First-principles data

DFT (r2SCAN) predicts that B substituting for C (site 2 of 3) in SnC (P63mc) (1 in 18) has an a-axis lattice constant of 3.577 angstrom, a unit cell dimension c of 17.55 angstrom, a mean dopant–neighbour distance over the 4 closest atoms of 2.213 angstrom and a relative variation of the volume per atom of 0.812 %.

DFT-PBEsol predicts that GeSiN2O (Cc) has an a-axis lattice constant of 9.173 angstrom, a b-axis length of 5.658 angstrom, a unit cell dimension c of 5.004 angstrom, a mass per unit volume of 3.702 g/cc, an avg. NN distance r_NN of 1.708 angstrom and an angle between the a and c axes of the conventional cell of 90.75 deg.

DFT-PBEsol predicts that a Li substitutional on Cu (site 4 of 4) in Co2NiCu2 intermetallic (P3m1) (Li doping level: 25%) has an a-axis lattice constant of 2.474 angstrom, a unit cell dimension c of 20.45 angstrom, a mean dopant–neighbour distance over the 12 closest atoms of 2.533 angstrom and a relative variation of the volume per atom of 0.879 %.

rev-vdW-DF2 predicts that WMoSe2Te2 (P3m1) (under +2.25% of biaxial strain in the (0001) plane) has an a-axis lattice constant of 3.463 angstrom and a unit cell dimension c of 13.45 angstrom.

DFT-PBEsol predicts that Ba substituting for Sr in MgCu2-type SrAl2 (Fd-3m) (6.25% Ba) has an a-axis lattice constant of 8.215 angstrom, a mean dopant–neighbour distance over the 16 closest atoms of 3.463 angstrom and a relative variation of the volume per atom of 0.443 %.

DFT-PBEsol gives Ni2Al5 intermetallic (C2/m) an a-axis lattice constant of 9.045 angstrom, a b-axis length of 3.864 angstrom and a unit cell dimension c of 5.613 angstrom.

DFT-PBE predicts that CoNiAl2 (Pmm2) has an a-axis lattice constant of 2.694 angstrom, a b-axis length of 3.660 angstrom, a unit cell dimension c of 5.054 angstrom, a mass per unit volume of 5.718 g/cc, an avg. NN distance r_NN of 2.458 angstrom and a minimum interatomic distance of 2.450 angstrom.

DFT (LDA) predicts that ordered Sn0.125Ge0.875 (Pmm2) has an a-axis lattice constant of 4.049 angstrom, a b-axis length of 13.26 angstrom and a unit cell dimension c of 7.040 angstrom.

PBE+D3(BJ) predicts that BiTaSe4 (bismuth tantalum selenide) (P-6m2) (-1.5% biaxial strain in the (0001) plane) has an a-axis lattice constant of 3.503 angstrom and a unit cell dimension c of 13.29 angstrom.

DFT-PBE gives zinc oxide an a-axis lattice constant of 3.281 angstrom, a unit cell dimension c of 5.294 angstrom, a mass per unit volume of 5.477 g/cc, an avg. NN distance r_NN of 1.999 angstrom and a minimum interatomic distance of 1.999 angstrom. In experiments on ZnO (P63mc), a = 3.249, c = 5.207 Å (wurtzite, 300 K) and the density is 5.68 g/cm³ (zincite, specific gravity).

PBE+D3(BJ) gives an I substitutional on Te (next to 3 Ga) in InGaSeTe (P3m1) (1 of 8 replaced) an a-axis lattice constant of 4.067 angstrom, a mean dopant–neighbour distance over the 3 closest atoms of 2.847 angstrom and a relative variation of the volume per atom of 0.596 %.

DFT-PBE gives IrCo2Ni3Al6 intermetallic (Fmmm) an a-axis lattice constant of 5.760 angstrom, a b-axis length of 5.761 angstrom and a unit cell dimension c of 17.80 angstrom.

DFT-PBEsol gives a Ge substitutional on Al (next to 6 Al, 4 Cu and 4 Ru) in Ru2Cu3Al5 intermetallic (C2/m) (Ge doping level: 20%) an a-axis lattice constant of 12.65 angstrom, a b-axis length of 4.205 angstrom, a unit cell dimension c of 5.085 angstrom, a mean dopant–neighbour distance over the 14 closest atoms of 2.744 angstrom and a relative variation of the volume per atom of 0.461 %.

DFT-PBE gives a Br substitutional on S (site 4 of 4) in Cd2Zn3S4Se (Cm) (1 of 12 replaced) an a-axis lattice constant of 7.045 angstrom, a b-axis length of 4.063 angstrom, a unit cell dimension c of 16.85 angstrom, a mean dopant–neighbour distance over the 4 closest atoms of 2.754 angstrom and a relative variation of the volume per atom of 3.447 %.

DFT-PBE gives β-yttrium disilicate (C2/m) an a-axis lattice constant of 6.914 angstrom, a b-axis length of 9.063 angstrom, a unit cell dimension c of 4.782 angstrom and an angle between the a and c axes of the conventional cell of 102.0 deg. As measured, Y2Si2O7 (C2/m) has a = 6.873, b = 8.97, c = 4.718 Å (298 K, on the paper's own axes).

DFT (r2SCAN) predicts that F substituting for C in hexagonal WC (P-6m2) (1 in 18) has an a-axis lattice constant of 2.918 angstrom, a unit cell dimension c of 2.847 angstrom, a mean dopant–neighbour distance over the 6 closest atoms of 2.288 angstrom and a relative variation of the volume per atom of 0.817 %.